formula; space group; system; functional; remark; result; lab value
VCdCaO4; Cm, #8; -; r2SCAN meta-GGA; without LO-TO splitting; maximum zone-center phonon frequency (no LO-TO splitting) 705 cm-1; -
B5N3P2; Imm2, #44; -; r2SCAN meta-GGA; -; electron effective mass 0.40 m0; -
MgHgS2; P3m1; +2.25% uniaxial strain along [1-100], other dimensions held; HSE06 hybrid DFT; -; lowest q = 0 optical phonon frequency ν_opt (minus sign if imaginary) 26.60 cm-1; -
TaGa2AsO8; Cmmm, #65; (010)-plane biaxial strain: -3.6%, cell clamped out of plane; DFT (PBEsol); -; "lowest q = 0 optical phonon frequency ν_opt (minus sign if imaginary) -108.7 cm-1; mean clamped-ion dielectric constant 4.740; polarization-averaged long-wavelength refractive index 2.177"; -
ordered Hf0.25Zr0.25Ti0.5N; I4/mmm, #139; -; DFT (PBEsol); -; mean atomic volume 10.6 Å³ per atom; -
BiAgSF2; Cmcm, #63; -; DFT-LDA; -; electron effective mass 0.46 m0; -
ordered Mg0.2Hg0.4Zn0.4S; Imm2, #44; -; PET-OMAD-S (machine-learned potential); -; ΔHf -0.67 eV per atom; -
RhCdF6; R-3, #148; -; r2SCAN meta-GGA; -; "mass density 4.994 g/cm3; average nearest-neighbor distance ⟨dNN⟩ 1.956 Å; lattice parameter along the a axis 5.125 Å; lattice constant c 14.44 Å; ⟨dNN⟩ (Cd site, 6-fold coordination) 2.231 Å"; -
LaAuSb2; P4/nmm; -; BLYP; -; mean atomic volume 29.0 Å³ per atom; volume = 25.66 Å³/atom (diffraction)
AlRhZnTa; F-43m, #216; -; PET-OMAD-S (machine-learned potential); -; ΔHf -0.36 eV per atom; -
Ti6GeSi; P-6m2; -; HSE06 hybrid DFT; -; calculated band gap Eg 0.00 eV; -
Ta3TiW4; P4/mmm; -; PET-OMAD-S (machine-learned potential); -; ΔHf -0.03 eV per atom; -